Computed values

MACE-MPA-0 (machine-learned potential) gives Cu5Zn (P-3m1) (-1.2% biaxial strain in the (11-20) plane) an energy relative to the unstrained cell of 2.412 meV/atom and a mean in-plane stress, positive in tension of -2.612 GPa.

GLLB-SC gives β-quartz silicon dioxide (+1.5% uniaxial deformation along [1-100]) a calculated band gap of 9.78 eV. Experimentally, unstrained SiO2 (phase not stated) has a band gap of 8.95 eV.

PBE+D3(BJ) predicts that WMoS2Te2 (P-6m2) (+1.5% (0001) biaxial strain) has an energy relative to the unstrained cell of 6.039 meV/atom and a mean in-plane stress, positive in tension of 3.024 GPa.

PET-MAD-S 1.6 (machine-learned potential) gives GaY2BP4 (Pm) a shear modulus (Hill average) of 51.69 GPa, a Young's modulus (Hill average) of 128.9 GPa, a Poisson's ratio (Hill average) of 0.247, a longitudinal speed of sound in a polycrystal of 6.257 km/s, a transverse speed of sound in a polycrystal of 3.628 km/s and an elastic Debye temperature of 440.1 K.

PBE predicts that TiGeO4 (Pmn21) (keeping the SnGeO4 lattice) has a mean electron mass of 0.44 m_e.

LDA gives a nanosheet of molybdenum(IV) selenide a mean distance to the nearest neighbour of 2.505 Å, a height between the outermost atoms of 3.321 Å, a lattice constant a of 3.249 Å and a mean distance from the Se site to its 3 nearest neighbours of 2.505 Å.

RPBE predicts that rhenium(VI) oxide (P6322) (-1.5% (0001) biaxial strain) has a volume of 11.8 Å³/atom. As measured, unstrained ReO3 (Pm-3m) has a volume of 13.02 Å³/atom (diffraction).

PBE predicts that In5Al3N4P4 (P3m1) (+3% biaxial strain in the (0001) plane, other dimensions held) has a mean distance to the nearest neighbour of 2.250 Å, a shortest distance from In to its first shell of neighbours of 2.200 Å and a longest distance from In to its first shell of neighbours of 2.500 Å.

PBE gives elemental silver an elastic constant C44 of 43.98 GPa, a Poisson's ratio (Hill average) of 0.359, a longitudinal speed of sound in a polycrystal of 3.623 km/s, a transverse speed of sound in a polycrystal of 1.700 km/s and an elastic Debye temperature of 218.2 K. When it is measured, the C44 is 45.5 GPa (cubic, single crystal, 298 K, adiabatic), the Poisson's ratio is 0.37 (fcc, annealed), the longitudinal speed of sound is 3.6 km/s (typical value), the transverse speed of sound is 1610 m/s (298 K) and the Debye temperature is 225 K (fcc).

PBE gives CuSbOS (R3m) a bulk modulus of 71 GPa.

CHGNet 0.3.0 (machine-learned potential) gives CrWCuGa intermetallic (P4mm) (at 12 GPa) a volume of 13.0 Å³/atom.

PET-OMat-S (machine-learned potential) predicts that Ti2V2Si3Sn (Pm) has a bulk modulus of 136 GPa.

PBEsol predicts that wurtzite beryllium sulphide (remark: without LO-TO splitting) has a top optical phonon of 610 cm-1.

PBEsol predicts that Ta3TiO8 (tantalum titanium oxide) (Immm) (at 20 GPa) has a volume of 10.7 Å³/atom.

revPBE predicts that Au2CuInSn intermetallic (P3m1) (-4.5% (11-20) biaxial strain) has a density of states within about 0.2 eV of the Fermi level of 0.297 states/eV per atom.

r²SCAN predicts that Ti5C2N3 (R-3m) has a density of states within about 0.2 eV of the Fermi level of 0.313 states/eV per atom.